{"formula": "Ga2AlN3", "sg": "P6_3mc, No. 186", "xc": "DFT-PBE", "remark": "doubtful: it includes the strain energy of another functional's geometry", "enthalpy of formation [eV/atom]": -0.76}
{"formula": "LaHf2TaO8", "sg": "I-4, No. 82", "case": "with the lattice vectors of LuHf2TaO8", "xc": "DFT-PBE", "reciprocal of the direction-averaged inverse hole effective mass [m0]": 2.206}
{"formula": "BaO2", "sg": "I4/mmm, No. 139", "case": "with the lattice vectors of SrO2", "xc": "MACE-MPA-0 (machine-learned potential)", "polycrystalline shear modulus in the Voigt-Reuss-Hill approximation [GPa]": 52.33, "VRH Young's modulus [GPa]": 141.2, "stiffness matrix element C11 [GPa]": 256.8, "stiffness matrix element C12 [GPa]": 179.0, "stiffness matrix element C13 [GPa]": 70.90, "stiffness matrix element C33 [GPa]": 265.0}
{"formula": "MgCdZn2O4", "sg": "Amm2, No. 38", "xc": "HSE06@PBE", "calculated electronic band gap [eV]": 2.28}
{"formula": "TiCrP", "sg": "P-62m", "case": "at 5 GPa", "xc": "PET-MAD-S 1.6 (machine-learned potential)", "average volume per atom [Å^3/atom]": 12.4, "expt.": "TiCrP (P-62m) at ambient pressure: volume = 12.96 Å³/atom (diffraction)"}
{"formula": "MgSn3O4", "sg": "P4mm, No. 99", "xc": "r2SCAN+rVV10", "average volume per atom [Å^3/atom]": 17.2}
{"formula": "SnZnO2", "sg": "P4mm", "case": "at 4 GPa", "xc": "hybrid DFT (HSE06)", "calculated electronic band gap [eV]": 1.54}
{"formula": "tetragonal CaTiO3", "sg": "I4/mcm, No. 140", "case": "-1% equibiaxial strain in (001)", "xc": "rigid-ion Morse (force field)", "strain-induced change in total energy [meV atom⁻¹]": 2.033, "average of the two in-plane principal stresses (tension taken as positive) [GPa]": -2.920}
{"formula": "GeSi2N4", "sg": "Cc, No. 9", "case": "-1.5% equibiaxial strain in (001)", "xc": "mBJ", "effective mass of electrons [m0]": 0.49}
{"formula": "W2MoSi6", "sg": "C222", "case": "+4.5% uniaxial strain along [100]", "xc": "DFT-PBE", "strain-induced change in total energy [meV atom⁻¹]": 27.83, "uniaxial tensile stress (negative in compression) [GPa]": 13.85}
{"formula": "hexagonal YAlO3", "sg": "P6_3/mmc, No. 194", "xc": "GW (G0W0 from PBE)", "calculated direct band gap [eV]": 5.918}
{"formula": "RuCuAl", "sg": "F-43m, No. 216", "case": "+1.5% equibiaxial strain in (111)", "xc": "RPBE", "remark": "doubtful", "average of the two in-plane principal stresses (tension taken as positive) [GPa]": 1.037}
{"formula": "ordered W0.5Mo0.5Co3", "sg": "P-6m2, No. 187", "xc": "AM05", "calculated electronic band gap [eV]": 0.00}
{"formula": "RbCuO", "sg": "I4/mmm, No. 139", "xc": "DFT-PBEsol", "enthalpy of formation [eV/atom]": -0.96}
{"formula": "ordered Hf0.25Zr0.75S2", "sg": "P-4m2, No. 115", "xc": "DFT (LDA)", "lowest zone-centre optic mode frequency (negative when imaginary) [cm⁻¹]": -59.68}
{"formula": "WMo2S6", "sg": "Cm", "case": "-0.75% uniaxial strain along [010]", "xc": "MACE-MPA-0+D3(BJ) (machine-learned potential)", "average volume per atom [Å^3/atom]": 17.5}
{"formula": "hexagonal CdTe", "xc": "GW (G0W0 from PBE)", "calculated electronic band gap [eV]": 1.51, "expt.": "CdTe (P63mc): band gap = 1.47 eV (film, UV-Vis absorption)"}
{"formula": "ordered Zr0.5Hf0.5O2", "sg": "P-4m2, No. 115", "case": "-2% equibiaxial strain in (001)", "xc": "PET-MAD-S 1.6 (machine-learned potential)", "strain-induced change in total energy [meV atom⁻¹]": 16.97, "average of the two in-plane principal stresses (tension taken as positive) [GPa]": -12.46}
{"formula": "TaV4Mo", "sg": "F-43m", "xc": "DFT (r2SCAN)", "calculated electronic band gap [eV]": 0.00}
{"formula": "Li3AgB4C4", "sg": "P2/m, No. 10", "xc": "PET-MAD-S 1.6 (machine-learned potential)", "lowest zone-centre optic mode frequency (negative when imaginary) [cm⁻¹]": -41.86}
{"formula": "NbMo2CrN4", "sg": "P-3m1, No. 164", "xc": "DFT (LDA)", "average volume per atom [Å^3/atom]": 9.4}
{"formula": "ordered RuSn0.25Si0.75", "sg": "R3, No. 146", "xc": "DFT-PBE", "average volume per atom [Å^3/atom]": 14.4}
{"formula": "InAl2N3", "sg": "P3m1, No. 156", "case": "-3% equibiaxial strain in (0001)", "xc": "DFT-PBEsol", "remark": "doubtful", "εs": 9.8}
{"formula": "PbSrTi2O6", "sg": "P4/mmm", "xc": "PET-OMAD-S (machine-learned potential)", "remark": "without LO-TO splitting", "highest Γ-point phonon frequency [cm⁻¹]": 770}
{"formula": "Pr2CuO4", "sg": "I4/mmm", "case": "-3% uniaxial strain along [100]", "xc": "DFT-PBEsol", "length of lattice vector c [Å]": 11.77, "ρ [g cm⁻³]": 7.662, "mean nearest-neighbor separation [Å]": 2.132, "shortest center-to-vertex distance in the Pr coordination polyhedron [Å]": 2.287, "longest Pr–X distance (X = first-shell neighbor) [Å]": 2.617, "mean transverse normal strain [%]": 1.082, "expt.": "unstrained Pr2CuO4 (tetragonal, I4/mmm): a = 3.95, c = 12.17 Å"}
{"formula": "Li4SrSe2Br2", "sg": "P4/mmm, No. 123", "case": "uniaxial strain ε = +0.75% along [110]", "xc": "DFT-PBE", "unit cell dimension a [Å]": 4.569, "length of lattice vector c [Å]": 11.29, "ρ [g cm⁻³]": 3.051, "mean nearest-neighbor separation [Å]": 2.647, "shortest center-to-vertex distance in the Br coordination polyhedron [Å]": 2.874, "longest Br–X distance (X = first-shell neighbor) [Å]": 3.245}
{"formula": "GeSi3C3Sn", "sg": "Pm", "case": "+1.5% uniaxial strain along [001]", "xc": "DFT (LDA)", "average volume per atom [Å^3/atom]": 13.6}
{"formula": "cubic AlN", "sg": "F-43m, No. 216", "case": "+1.6% equibiaxial strain in (110)", "xc": "DFT-PBE", "ρ [g cm⁻³]": 3.115, "mean nearest-neighbor separation [Å]": 1.914, "shortest center-to-vertex distance in the N coordination polyhedron [Å]": 1.914, "longest N–X distance (X = first-shell neighbor) [Å]": 1.929, "εzz (z normal to the (110) plane) [%]": -0.690, "expt.": "unstrained AlN (cph, P63mc): density = 3.27 g/cm³ (from lattice parameter)"}
{"formula": "BaCaNb2O6", "sg": "Amm2, No. 38", "xc": "SevenNet-0 (machine-learned potential)", "enthalpy of formation [eV/atom]": -2.74}
{"formula": "CoFe", "sg": "P-6m2", "case": "-0.5% biaxial strain in the (0001) plane", "xc": "DFT-PBE", "average volume per atom [Å^3/atom]": 11.3, "expt.": "unstrained CoFe (Pm-3m): volume = 11.66 Å³/atom (diffraction)"}
{"formula": "half-Heusler TiPtSn", "xc": "DFT (r2SCAN)", "average volume per atom [Å^3/atom]": 19.7, "expt.": "volume = 19.48 Å³/atom (diffraction)"}
{"formula": "CdZnW2O8", "sg": "P2, No. 3", "case": "+3% equibiaxial strain in (100)", "xc": "mBJ", "remark": "doubtful", "effective mass of electrons [m0]": 3.02}